Calculated properties

- SnSi$_{4}$O$_{9}$ [C2, No. 5]: r2SCAN meta-GGA static k value 14.5
- ordered Cs$_{3}$Au$_{2}$Br$_{0.5}$Cl$_{0.5}$ [I4/mmm, No. 139]: r2SCAN meta-GGA V/N 38.8 Å^3/atom
- MnZnSn [P4/nmm]: DFT (PBEsol) (remark: not the ground state) computed bandgap 0.00 eV
- TiPd$_{2}$ [I4/mmm, No. 139], ε_[001] = -2%, uniaxial: HSE06 hybrid DFT lowest ω$_{opt}$(Γ) (< 0 if imaginary) 142.4 cm^-1
- Ba$_{4}$P$_{2}$O [Cmce, No. 64], under biaxial strain of +1% in the (001) plane: DFT (PBEsol) lowest ω$_{opt}$(Γ) (< 0 if imaginary) -58.73 cm^-1
- Ba$_{4}$MgTe$_{5}$ [R$\bar{3}$m, No. 166]: DFT (PBEsol) V/N 38.2 Å^3/atom
- ZrWS$_{4}$ [P2/m, No. 10]: HSE06+D3(BJ) V/N 18.3 Å^3/atom
- tetragonal SiS$_{2}$ [I$\bar{4}$2d, No. 122], under biaxial strain of +0.8% in the (001) plane: DFT (PBEsol) (remark: without LO-TO splitting) maximum zone-center phonon frequency (no LO-TO splitting) 540 cm^-1 [experiment: unstrained SiS2 (bulk chain structure of edge-sharing tetrahedra, Ibam): highest zone-centre phonon = 630 cm⁻¹ (Raman)]
- Hf$_{5}$Ga$_{2}$C$_{3}$ [R$\bar{3}$m, No. 166], at a pressure of 4 GPa: r2SCAN meta-GGA a-axis length 3.263 Å, unit cell dimension c 49.22 Å, calculated density 11.72 g/cc, mean nearest-neighbor separation 2.377 Å, shortest C–X distance (X in the first shell) 2.218 Å, longest C–neighbour distance in the first coordination sphere 2.335 Å
- hexagonal Gd2O2S [P-3m1]: r2SCAN meta-GGA V/N 17.2 Å^3/atom [experiment: volume = 17.15 Å³/atom (293 K, diffraction)]
- TaSnSi$_{2}$CGe$_{3}$ [Cm, No. 8]: PET-MAD-S 1.6 (machine-learned potential) lowest ω$_{opt}$(Γ) (< 0 if imaginary) 63.46 cm^-1
- NaSr$_{2}$AsO [P4/mmm, No. 123]: r²SCAN+rVV10 CBM effective mass 0.23 m0
- BaFe$_{2}$Sb$_{2}$ [I4/mmm, No. 139]: TM (remark: not the ground state) magnetic moment per atom 1.05 μB/atom
- Cd$_{7}$S$_{4}$Se$_{3}$ [R3m, No. 160]: r2SCAN meta-GGA lowest ω$_{opt}$(Γ) (< 0 if imaginary) 20.16 cm^-1, mean phonon thermal conductivity κ$_{ph}$ at a temperature of 300 K 5.636 W/(m·K), in-plane (⊥ c) lattice thermal conductivity at 300 K 6.060 W/(m·K), c-axis lattice thermal conductivity at 300 K 4.789 W/(m·K), lattice thermal conductivity (κ$_{xx}$ + κ$_{yy}$ + κ$_{zz}$)/3 at 300 K with one isotope per element 5.792 W/(m·K)
- A15 V$_{3}$Au [Pm$\bar{3}$n, No. 223]: r2SCAN meta-GGA (remark: without LO-TO splitting) maximum zone-center phonon frequency (no LO-TO splitting) 240 cm^-1
- B2 RuAl, under biaxial strain of +0.75% in the (110) plane: PET-MAD-S 1.6 (machine-learned potential) lowest ω$_{opt}$(Γ) (< 0 if imaginary) 305.0 cm^-1